Simulation summary

HSE06+D3(BJ) gives monoclinic AlGaTe$_2$ (#8) a calculated electronic band gap of 1.81 eV.
rVV10 predicts that trigonal TiMn$_2$S$_6$ (#164) (remark: without LO-TO splitting) has a top zone-centre optical mode of 375 cm⁻¹.
MACE-MPA-0 (machine-learned potential) predicts that tetragonal Sr$_2$CaAl (#99) has a formation enthalpy of -0.07 eV/atom.
In the lab, unstrained CuGaSe2 (I-42d) shows a highest zone-centre phonon of 257 cm⁻¹ (polarised infrared reflectivity). DFT (PBEsol) gives chalcopyrite CuGaSe$_2$ (#122) (uniaxially strained by +1.6% along [100]) (remark: without LO-TO splitting) a top zone-centre optical mode of 241 cm⁻¹.
HSE06 hybrid DFT gives stannite CuZn2InS4 (I-42m) a calculated minimum vertical band gap of 2.057 eV.
PET-OMat-S (machine-learned potential) predicts that orthorhombic HfTiC (#31) has a formation enthalpy of -0.64 eV/atom.
rVV10 gives Ir2PtCuAl4 (C222) a D(E) averaged from about 0.2 eV below to about 0.2 eV above E$_F$ of 0.325 states/eV per atom.
CAM-B3LYP gives rhombohedral RbAuF$_6$ (#166) (lattice fixed to that of CsAuF$_6$) a calculated minimum vertical band gap of 8.064 eV.
HISS gives monoclinic Cd$_3$Zn$_2$STe$_4$ (#8) (-3.6% (010) biaxial strain) a calculated minimum vertical band gap of 2.080 eV, an energy relative to the unstrained structure of 21.89 meV per atom and a half-trace of the in-plane stress tensor (compression negative) of -3.258 GPa.
optB86b-vdW predicts that rhombohedral MgCN$_2$ (#166) (-1% (11-20) biaxial strain) has a volume per atom of 10.7 A^3/atom.
mBEEF gives IrCuAl3 (I4mm) a volume per atom of 13.7 A^3/atom.
HSE06 hybrid DFT predicts that triclinic Cs$_2$Hg$_3$Zr$_2$S$_8$ (#2) has a calculated electronic band gap of 3.07 eV.
PBEsol+D3 predicts that BaSnF4 (barium tetrafluorostannate) (Amm2) has a volume per atom of 18.0 A^3/atom.
DFT (PBEsol) predicts that tetragonal AuPd$_2$In (#123) has a formation enthalpy of -0.46 eV/atom.
r²SCAN+SOC predicts that tetragonal In$_2$GaAsSb$_2$ (#115) (P = 8 GPa) has a calculated minimum vertical band gap of 0.252 eV.
r2SCAN meta-GGA predicts that Li2ScGaSe4 (I-4, #82) (remark: without LO-TO splitting) has a top zone-centre optical mode of 329 cm⁻¹.
Measurements on Ge (diamond, Fd-3m) find a highest zone-centre phonon of 300.6 cm⁻¹ (Raman). DFT-LDA predicts that 4H-Ge (remark: without LO-TO splitting) has a top zone-centre optical mode of 289 cm⁻¹.
DFT (PBEsol) predicts that Ir5Al4Ge (P4/mmm) (-2% uniaxial strain along [110]) has a volume per atom of 13.6 A^3/atom.
r²SCAN+rVV10 predicts that trigonal HfTi$_2$S$_2$Se$_4$ (#156) (lattice fixed to that of HfSn$_2$S$_2$Se$_4$) has a lowest Γ-point phonon frequency excluding acoustic modes (imaginary reported as negative) of 13.75 cm⁻¹.
DFT (PBEsol) predicts that tetragonal LuMo$_5$ (#123) (uniaxially strained by +1% along [100]) has a volume per atom of 16.6 A^3/atom.
PET-OMat-S (machine-learned potential) predicts that cubic HfV$_4$W (#216) (remark: without LO-TO splitting) has a top zone-centre optical mode of 340 cm⁻¹.
AM05 gives cubic LaAlCl$_6$ (#225) a ν (Hill average) of 0.324, a polycrystalline longitudinal elastic wave velocity v$_l$ of 5.071 km/s, a polycrystalline transverse sound velocity of 2.590 km/s and a Debye characteristic temperature from elastic data of 269.2 K.
HSE06 hybrid DFT predicts that CoSF (P3m1) has a calculated electronic band gap of 2.98 eV.
vdW-DF-cx gives tetragonal CuHg$_2$GaSe$_4$ (#82) a volume per atom of 25.8 A^3/atom.